Computed values

We ran PET-OMAD-S+D3(BJ) (machine-learned potential) on BeBr2 (space group Ibam) and found that its volume is 24.4 Å³ per atom. In experiments on it, the volume is 26.77 Å³/atom (diffraction).